Mg₂N₄SiSn (space group I4̄), (100) face, 11.8 Å thick film by DFT (PBE) → vacuum work function 5.33 eV
AlAs₃In₄P₂ (space group C2), (100) face, 4.7 Å thick film by DFT (PBEsol) → vacuum work function 4.30 eV
B2 AuMg, (110) face, 4.7 Å thick film by DFT (PBE) → vacuum work function 3.88 eV
Mo, (110) face, 11.1 Å thick film by DFT (PBEsol) → vacuum work function 4.62 eV [measured: work function = 4.95 eV ((110) face)]
pyrite-type O₂Ru, (001) face, 9.6 Å thick film by DFT (PBEsol) → vacuum work function 5.09 eV [measured: O2Ru (P42/mnm): work function = 4.9 eV]
MoTe₄Ti, freestanding sheet by revPBE (remark: doubtful) → vacuum work function 4.92 eV
BiIn (space group P4/nmm), (001) face, 14.7 Å thick film by DFT (PBEsol) → vacuum work function 4.37 eV
FeRh, (110)-oriented film, t ≈ 8 Å, outermost Fe atoms replaced with Ti by r2SCAN meta-GGA → vacuum work function 4.61 eV